SrBe2P2 in I4/mmm / r2SCAN+rVV10 / volume: 17 Å³ per atom
FeOs₃ intermetallic in P6₃/mmc, no. 194 / r2SCAN / volume: 13 Å³ per atom
BiBr₂Cl in C2/m, no. 12 / r2SCAN+D4 / volume: 35 Å³ per atom
ZrSi2-type HfGe₂ / r2SCAN / volume: 18 Å³ per atom; vs measured: volume 18.03 Å³/atom (diffraction)
ScOI in P4/nmm / HSE06+D3 / volume: 20 Å³ per atom
L12 ZrAl₃ in Pm3̄m, no. 221 / r2SCAN / volume: 17 Å³ per atom; vs measured: ZrAl3 (I4/mmm): volume 17.28 Å³/atom (diffraction)
Hf₂RuPtAs₂ (hafnium ruthenium platinum arsenide) in P4̄m2, no. 115 / PBE / volume: 19 Å³ per atom
SrAu2Si2 in I4/mmm / PBEsol / volume: 19 Å³ per atom; vs measured: volume 19.36 Å³/atom (diffraction)
LiCaSb (lithium calcium antimonide) in P6̄2m, no. 189 / r2SCAN / volume: 25 Å³ per atom
rhombohedral LaFeO₃ / r2SCAN+U / volume: 12 Å³ per atom; vs measured: LaFeO3 (Pnma): volume 12.11 Å³/atom (diffraction)
BeB2C2 in Pmm2 / r2SCAN / volume: 8 Å³ per atom
BaAlGeF in P4/nmm, no. 129 / r2SCAN+rVV10 / volume: 22 Å³ per atom